Computed values

compound & space group & case & method & average volume per atom [Å³ per atom] & expt. \\
\hline
cubic perovskite lanthanum aluminum oxide & - & uniaxially strained by +1.5% along [111] & DFT-LDA & 10.6 & unstrained LaAlO3 (Pm-3m): volume = 11.11 Å³/atom (diffraction) \\
ordered Sn0.375Ge0.625 & P3m1, no. 156 & - & PET-OMat-S (machine-learned potential) & 28.5 & - \\
Hf2ZrCN & R3m, no. 160 & - & SCAN & 14.5 & - \\
Ga2Al4N3Sb3 & P3m1 & at 2 GPa & r2SCAN+rVV10 & 17.0 & - \\